Simulation summary

With LDA, we obtain for c-sodium thiophosphate a Poisson's ratio ν<sub>H</sub> in the Hill approximation of 0.302. Calculations on Ge (germanium) with rVV10 yield a Poisson's ratio ν<sub>H</sub> in the Hill approximation of 0.210, a Vickers hardness H<sub>V</sub> from an empirical formula of 5.890 GPa, a longitudinal sound speed in the polycrystalline material of 4.691 km/s, a polycrystalline transverse sound velocity of 2.841 km/s and a Debye temperature Θ<sub>D</sub> from the average sound velocity of 319.9 K. In experiments on Ge (Fd-3m), the Poisson's ratio is 0.278 (cubic), the microindentation hardness is 7.644 GPa, the longitudinal speed of sound is 5400 m/s, the transverse speed of sound is 3.1 km/s (293 K) and the Debye temperature is 366 K (calorimetric, low-temperature limit). With r²SCAN, we obtain for pyrite-type palladium diarsenide a Poisson's ratio ν<sub>H</sub> in the Hill approximation of 0.277, a longitudinal sound speed in the polycrystalline material of 5.142 km/s, a polycrystalline transverse sound velocity of 2.854 km/s and a Debye temperature Θ<sub>D</sub> from the average sound velocity of 359.3 K. Calculations on L1₂-ordered AgPt<sub>3</sub> with PBEsol yield a Poisson's ratio ν<sub>H</sub> in the Hill approximation of 0.359, a longitudinal sound speed in the polycrystalline material of 4.259 km/s, a polycrystalline transverse sound velocity of 1.995 km/s and a Debye temperature Θ<sub>D</sub> from the average sound velocity of 269.6 K. With PBE, we obtain for diamond cubic Si (space group Fd-3m) a Poisson's ratio ν<sub>H</sub> in the Hill approximation of 0.212, a Vickers hardness H<sub>V</sub> from an empirical formula of 9.607 GPa, a longitudinal sound speed in the polycrystalline material of 8.728 km/s, a polycrystalline transverse sound velocity of 5.274 km/s and a Debye temperature Θ<sub>D</sub> from the average sound velocity of 635.4 K. In experiments on Si (Fd-3m), the Poisson's ratio is 0.28 (cubic), the Knoop hardness is 1150 kgf/mm² (diamond, 300 K), the longitudinal speed of sound is 8.43 km/s (approximate), the transverse speed of sound is 5.39 km/s (single crystal) and the Debye temperature is 645 K (compiled low-temperature limit). With PBE, we obtain for BaTiO<sub>3</sub> (barium titanium oxide) (space group Pm-3m) (keeping the BaSnO<sub>3</sub> lattice) a Poisson's ratio ν<sub>H</sub> in the Hill approximation of 0.173, a longitudinal sound speed in the polycrystalline material of 5.833 km/s, a polycrystalline transverse sound velocity of 3.666 km/s and a Debye temperature Θ<sub>D</sub> from the average sound velocity of 486.5 K. Experimentally, unstrained BaTiO3 (P4mm) has a Poisson's ratio of 0.3 (ceramic, poled, 5.55 g/cm3), a longitudinal speed of sound of 5.5 km/s and a transverse speed of sound of 3.03 km/s (density 5.5 g/cm3). Calculations on BaSe (barium selenide) (space group Fm-3m) (keeping the BaTe lattice) with r²SCAN yield a Poisson's ratio ν<sub>H</sub> in the Hill approximation of 0.143, a longitudinal sound speed in the polycrystalline material of 2.923 km/s, a polycrystalline transverse sound velocity of 1.887 km/s and a Debye temperature Θ<sub>D</sub> from the average sound velocity of 174.6 K. Calculations on rock-salt indium(III) nitride with optB88-vdW yield a Poisson's ratio ν<sub>H</sub> in the Hill approximation of 0.252, a longitudinal sound speed in the polycrystalline material of 5.936 km/s, a polycrystalline transverse sound velocity of 3.419 km/s and a Debye temperature Θ<sub>D</sub> from the average sound velocity of 480.7 K. As measured, InN (wurtzite, P63mc) has a Debye temperature of 660 K (calorimetric, calorimetry).